DFT results

Si; DFT (r2SCAN); volume: 20.2 Å³ per atom; vs measured: volume 20.02 Å³/atom (298 K, diffraction)
Cs2RbCrO4 in P21; DFT (r2SCAN); volume: 21.9 Å³ per atom
TeSeO4 in Ima2, no. 46; DFT (PBE); volume: 16.9 Å³ per atom; vs measured: TeSeO4 (P1): volume 15.14 Å³/atom (diffraction)
Fe5Mn2O12 in R3, no. 146; r²SCAN+U; volume: 9.9 Å³ per atom